Compound & Space group & System & Method & Remark & Result & experiment \\
\hline
Au₃Ba₂ & R3̄m & - & PBEsol & - & mean density of states in a window of roughly ±0.2 eV centred on E_F 0.487 states/eV per atom & - \\
CuSrSF & P4/nmm & [001] axis strained uniaxially by -1.2% & PBEsol & - & median optical transition energy E_med 5.900 eV; ΔE vs. the undeformed cell 0.603 meV/atom; σ_uniaxial (tensile > 0) -0.858 GPa & - \\
LaPdCuZn & R3m & -1% biaxial strain in the (0001) plane & r2SCAN+rVV10 & - & cell volume per atom 20 Å³ per atom & - \\
cubic lead scandium niobate & Fm3̄m & - & MS2 & - & calculated VBM–CBM gap 2.6 eV & Pb2ScNbO6 (alloy, Pm-3m): band gap = 3.2 eV (optical absorption edge) \\
tantalum nitride & P6₃mc & - & r2SCAN & - & ρ_calc 12.45 g/cm3; mean nearest-neighbour distance 1.966 Å; a-axis length 3.138 Å; unit-cell parameter c 6.097 Å; minimum distance from Ta to any other atom 1.966 Å & TaN (ε, hexagonal B35): density = 14.3 g/cm³ \\
Pb3SnS4 & C2/c & -1.5% uniaxial strain along [001] & HSE06 & - & cell volume per atom 26 Å³ per atom & - \\
In₇P₂As₃Sb₂ & Cm & - & PBEsol & - & calculated VBM–CBM gap 0.0 eV & - \\
Cu2CdSnTe4 & I-42m & +2.4% biaxial strain in the (110) plane & HSE06 & - & calculated minimum direct energy gap 0.426 eV & - \\
C14H16Cl2N2O6 & P-1 & -1.2% biaxial strain in the (100) plane & r2SCAN+D3(BJ) & - & a-axis length 4.992 Å; lattice constant b 7.092 Å; unit-cell parameter c 11.64 Å; ρ_calc 1.699 g/cm3; mean nearest-neighbour distance 1.162 Å; minimum first-shell distance around C 1.086 Å & C14H16Cl2N2O6 (P-1): a = 4.966, b = 7.477, c = 11.845 Å (single crystal, 180 K, single-crystal X-ray diffraction, on the paper's own axes) \\
L12 CrPt3 & Pm-3m & - & r2SCAN & - & cell volume per atom 15 Å³ per atom & volume = 14.52 Å³/atom (diffraction) \\
Cu₄ScGd & Pnnm & - & PBEsol & - & ρ_calc 7.795 g/cm3; mean nearest-neighbour distance 2.562 Å; a-axis length 7.112 Å; lattice constant b 8.395 Å; unit-cell parameter c 6.514 Å & - \\
Sb3Se4 & P63/m & - & r2SCAN & - & formation energy per atom -0.1 eV per atom & - \\
YCa₂S₃ & P3̄m1 & - & PBEsol & - & stiffness matrix element C33 122.9 GPa; stiffness matrix element C44 62.67 GPa; ν_VRH 0.228; polycrystalline longitudinal sound velocity 6.378 km s⁻¹; transverse sound velocity v_t of the polycrystalline aggregate 3.787 km s⁻¹; Debye temperature from elastic constants 449.4 K & - \\
ordered Sn₀.₆Si₀.₄ & R3m & [112̄0] axis strained uniaxially by +0.8% & PET-OMAD-S (machine-learned potential) & - & cell volume per atom 28 Å³ per atom & - \\
Cd₆STeSe₄ & C2/m & - & optPBE-vdW & doubtful: it includes the strain energy of another functional's geometry & formation energy per atom -0.5 eV per atom & - \\
HfNb3Co8Al4 & Pm-3m & - & PBEsol & - & cell volume per atom 13 Å³ per atom & - \\